{"formula": "orthorhombic ScBO3", "sg": "Pmmn, No. 59", "expt.": "ScBO3 (R-3c): volume 9.93 Å³/atom (diffraction)", "xc": "MACE-MPA-0 (machine-learned potential)", "volume per atom [Å³ per atom]": 10.8}